{"formula": "LuFeCo", "sg": "Imma, orthorhombic", "xc": "DFT-r2SCAN", "volume [Å³ per atom]": 15}
{"formula": "Fe2V2O7", "sg": "P-1, triclinic", "xc": "DFT-r2SCAN", "volume [Å³ per atom]": 10}
{"formula": "LaTa2O6", "sg": "P4/mmm, tetragonal", "xc": "DFT-PBE", "volume [Å³ per atom]": 14}
{"formula": "DyGaSb2", "sg": "Cmcm, orthorhombic", "xc": "DFT-r2SCAN", "volume [Å³ per atom]": 26}
{"formula": "Zr7Zn2Te2", "sg": "Imm2, orthorhombic", "case": "spin-restricted", "xc": "DFT-r2SCAN", "volume [Å³ per atom]": 22}
{"formula": "CsTiO2", "sg": "Fd-3m", "xc": "DFT-r2SCAN", "volume [Å³ per atom]": 21}
{"formula": "Rb2CuRhCl6", "sg": "Fm-3m, cubic", "xc": "r2SCAN+rVV10", "volume [Å³ per atom]": 23}
{"formula": "BaRh2B2", "sg": "I4/mmm, tetragonal", "xc": "DFT-PBE", "volume [Å³ per atom]": 18, "experimental value": "volume = 17.24 Å³/atom (diffraction)"}
{"formula": "Cs2AgTeBr6", "sg": "I4/mmm, tetragonal", "xc": "r2SCAN+rVV10", "volume [Å³ per atom]": 35}
{"formula": "CsLu2S2I3", "sg": "C2/m, monoclinic", "xc": "DFT-PBE", "volume [Å³ per atom]": 38}
{"formula": "KCu2TaSe4", "sg": "Ama2, orthorhombic", "xc": "r2SCAN+rVV10", "volume [Å³ per atom]": 25, "experimental value": "volume = 25.52 Å³/atom (diffraction)"}
{"formula": "Sr2TaO3N", "sg": "P42/m, tetragonal", "xc": "r2SCANh", "volume [Å³ per atom]": 15}
{"formula": "Cs2HfS3", "sg": "Cmcm, orthorhombic", "xc": "r2SCANh", "volume [Å³ per atom]": 34}
{"formula": "FrAcSeBr2", "sg": "Pnma, orthorhombic", "xc": "r2SCAN+rVV10", "volume [Å³ per atom]": 38}
{"formula": "IrCu3H6", "sg": "P6322", "xc": "DFT-r2SCAN", "volume [Å³ per atom]": 10}
{"formula": "Ag2V2F15", "sg": "P-1, triclinic", "xc": "r2SCAN+U", "volume [Å³ per atom]": 17}